First-principles data

formula & space group & case & theory & remark & result & expt. \\
\hline
L10 GaMn(110) surface & - & t_film = 15.3 Å & DFT (r2SCAN) & - & electronic DOS in a window of about ±0.2 eV centered on the Fermi energy 0.521 states/eV per atom; spin polarisation of the electronic states near the Fermi level -26.72 %; maximum site-projected spin moment 3.721 μB & - \\
monoclinic CoIn2Na3O6 & #12 & - & DFT (PBEsol) & doubtful & effective mass of electrons 4.03 m_0 & - \\
orthorhombic Cu4Pt(001) surface & #71 & t_film = 19.5 Å & SevenNet-l3i5 (machine-learned potential) & - & surface energy γ 1.83 J m⁻² & - \\
trigonal Ti2ZrN3(10-10) surface & #164 & t_film = 8.0 Å & DFT (PBEsol) & - & surface energy γ 2.92 J m⁻² & - \\
trigonal ordered Ge0.375Si0.625 & #156 & P_Si (site 1 of 5), biaxial ε∥ = -3% on (0001), doping level 1/20 & DFT (PBE) & - & lattice constant a 3.809 Å; lattice parameter c 13.03 Å; average nearest-neighbor distance at the 4-coordinate dopant site 2.369 Å; per-atom volume change ΔV/V0 -0.173 % & - \\
face-centered tetragonal indium(100) surface & - & t_film = 16.8 Å & DFT-LDA & - & WF 4.11 eV & In (tetragonal, In type, I4/mmm): work function 4.08 eV \\
LiAsSe2 & Cc & (010) surface, 5.4 Å film & PW91 & doubtful: it includes the strain energy of another functional's geometry & surface energy γ 0.13 J m⁻² & - \\
rhombohedral KO3Br & #160 & - & DFT (PBEsol) & - & computed minimum direct band gap 3.628 eV & - \\
GeS & R3m & sheet, 2 layers & DFT-LDA & - & computed minimum direct band gap 1.926 eV & bulk GeS (Pnma): smallest direct gap 1.6 eV (single crystal, room-temperature absorption) \\
ScInAl2N4 & R-3m & (11-20) surface, 6.2 Å film & rev-vdW-DF2 & - & EA 4.64 eV & - \\
wurtzite AlP & P63mc & (10-10) surface, 13.4 Å film & DFT (PBEsol) & - & VBM depth below vacuum 5.70 eV & - \\
rhombohedral antimony arsenide(11-20) surface & #160 & t_film = 18.3 Å & PBEsol+D3(BJ) & - & WF 4.63 eV & - \\